Computed values

With DFT-PBEsol, we obtain for Sn3GeO4 [C2/m] (uniaxial [001] strain of +3%) a calculated smallest direct gap of 0.484 eV.
Calculations on ZrSe2 [P2_1/c] with rVV10 yield a volume of 24.3 Å³/atom.
Calculations on a two-dimensional (2D) nanosheet of GeSe2 with DFT-PBEsol yield a formation energy of -0.13 eV/atom.
Calculations on Ga4SeS3 [P3m1] (-0.8% biaxial strain in the (0001) plane) with PBE+D3(BJ) yield an energy relative to the unstrained cell of 1.330 meV/atom and a mean in-plane stress, positive in tension of -1.051 GPa.
With DFT-PBEsol, we obtain for HgZnS2 [P63mc] (+6.75% shear strain between [1-100] and [0001]) a hole mass (harmonic mean over directions) of 0.166 m_e, an energy relative to the unstrained cell of 6.509 meV/atom and a shear stress of 1.393 GPa.
With SCAN, we obtain for Ti2MoIr [Fm-3m] (lattice fixed to that of Ti2MoAl) a density of states within about 0.2 eV of the Fermi level of 0.806 states/eV per atom and a mean Fermi velocity of 3.934 10⁵ m/s.
With DFT (r2SCAN), we obtain for ZrN [P6_3/mmc] (uniaxial [0001] strain of -0.5%) a volume of 12.5 Å³/atom. When unstrained ZrN (Fm-3m) is measured, the volume is 11.99 Å³/atom (diffraction).
Calculations on TiWO5 [Pmn2_1] (+0.8% biaxial strain parallel to (001)) with DFT-PBE yield a hole mass (harmonic mean over directions) of 2.334 m_e, an energy relative to the unstrained cell of 1.129 meV/atom and a mean in-plane stress, positive in tension of 1.621 GPa.